DFT results

1. (100) BAl2As2Sb surface in Imm2, no. 44, 3.9 Å thin film: DFT (LDA) ionization potential (IP) 5.42 eV
2. InGa2P2As in Imm2, (100) surface, 4.0 Å film: DFT-PBEsol (remark: doubtful: it includes the strain energy of another functional's geometry) surface energy per unit area 0.58 J/m^2
3. lithium fluoride, point defect V_Li^{×}, supercell of 32 atoms, under lithium-rich conditions: DFT (r2SCAN) formation energy 7.40 eV
4. HfZrGeTiO8 in I-4, no. 82, point defect V_Ge^{×}, 60 atoms per supercell: hybrid DFT (HSE06) (remark: doubtful) calculated widest band gap in the vicinity of the Fermi level 2.180 eV
5. Ti4TaNbMoAl9 in Pmmm, no. 47: DFT (LDA) volume 15.3 Å³/atom
6. MgCdZn3O5 in Cm, no. 8: PBE+D3(BJ) volume 13.0 Å³/atom
7. Pt4Ni2CuAgAl8 in Imm2, no. 44: DFT-PBEsol (remark: doubtful: it includes the strain energy of another functional's geometry) mixing enthalpy with respect to Amm2 Pt2NiCuAl4 and Amm2 Pt2NiAgAl4 5.692 meV atom⁻¹
8. Zn2SeTe in R3m, no. 160: DFT-PBEsol cell parameter a 4.136 Å, c-axis length 20.25 Å
9. BaSe2 in C2/c, (010) surface, 9.6 Å film: HSE06@PBE ionization potential (IP) 4.88 eV
10. SnCrTe3, ultrathin sheet: DFT-PBE directional harmonic mean hole mass ⟨1/mh*⟩⁻¹ 0.233 m_e, max. atomic spin moment ms 2.864 μB
11. MnTe2 in Pa-3: DFT-PBE magnetization M 0.36 Bohr magnetons per atom
12. (11-20) TaW2C3 surface in P-6m2, no. 187, 7.3 Å thin film: DFT-PBEsol mean nearest-neighbour distance 2.108 Å, extent of the slab's atomic coordinates along the surface normal 5.829 Å, minimum interatomic distance 2.018 Å
13. LaY3Se4 in Pm-3m, no. 221: vdW-DF density of states within about 0.4 eV of the Fermi energy 0.581 states/eV per atom, highest Γ-point phonon frequency of the simulation cell 207.6 cm-1, mixing enthalpy with respect to Fm-3m LaSe and Fm-3m YSe 35.43 meV atom⁻¹
14. WSiC2 in R3m, no. 160: DFT-PBEsol density of states within about 0.2 eV of the Fermi energy 0.393 states/eV per atom, Fermi-surface average of vF 3.451 10⁵ m/s
15. BiSc2SbTe6, sheet: PW91 (remark: doubtful) ionization potential (IP) 5.27 eV
16. InAuSb2 in R3m, no. 160, point defect Mg_In, 1 out of 7: DFT-PBE density of states within about 0.4 eV of the Fermi energy 0.654 states/eV per atom
17. Sr2SeS in P4/mmm, no. 123: DFT (LDA) volume 27.4 Å³/atom
18. K4IBr2Cl in I4/mmm, no. 139: PBE+D3 directional harmonic mean hole mass ⟨1/mh*⟩⁻¹ 0.852 m_e
19. Ga2AlSbAs2 in Imm2, (100) surface, 4.1 Å film: DFT-PBEsol surface energy per unit area 0.56 J/m^2
20. hexagonal hafnium diboride: SevenNet-0 (machine-learned potential) volume 10.0 Å³/atom [experiment: volume 9.90 Å³/atom (diffraction)]
21. Sb2STe2, Zn substituting for Sb (5-fold site) in a sheet, 1 in 12: PBE+D3(BJ) (remark: doubtful) workfunction 5.01 eV
22. SnGeS4 in P3m1, no. 156, point defect Ga_Sn, 1 out of 4: MACE-MPA-0+D3(BJ) (machine-learned potential) ΔE_sub 0.10 eV
23. alpha-tin monoxide, ultrathin sheet, 3 ML: DFT (LDA) ionization potential (IP) 4.59 eV [experiment: SnO (P4/nmm): ionisation energy 4.65 eV (film, p-type, measured in air, photoelectron spectroscopy in air)]
24. orthorhombic potassium niobate, point defect V_K^{×}, 30 atoms per supercell: optB88-vdW (remark: doubtful) net spin magnetisation per cell 0.279 μB, max. atomic spin moment ms 0.025 μB
25. In2GaAlO6 in Cm, no. 8, point defect V_O^{×} (site 1 of 6), supercell size: 30 atoms, reference: pure elements: PBE+D4 (remark: doubtful: it includes the strain energy of another functional's geometry) formation energy 4.32 eV
26. (001) AgAl3 surface in P2/c, no. 13, 12.1 Å thin film: DFT-PBE mean nearest-neighbour distance 2.826 Å, extent of the slab's atomic coordinates along the surface normal 9.467 Å, minimum interatomic distance 2.798 Å
27. MgZnSSe in P3m1, no. 156: DFT-PBEsol volume 22.5 Å³/atom
28. Sb4SSe2Te3, sheet: DFT-PBEsol (remark: doubtful) ionization potential (IP) 5.25 eV
29. B2NP in R3m, no. 160, point defect B_P^{×}, supercell size: 28 atoms, reference: pure elements: DFT (r2SCAN) formation energy 0.98 eV
30. TiSnS3Se in P3m1, neutral Ti-on-Sn antisite, 24-atom cell, from the pure elements: PET-OMAD-S+D3(BJ) (machine-learned potential) formation energy -2.22 eV
31. (110) chromium disilicide surface in I4/mmm, no. 139, 6.5 Å thin film: PW91 (remark: doubtful) density of states within about 0.2 eV of the Fermi energy 0.911 states/eV per atom
32. AuAg in P-6m2, (11-20) surface, 5.9 Å film: DFT-PBE workfunction 4.58 eV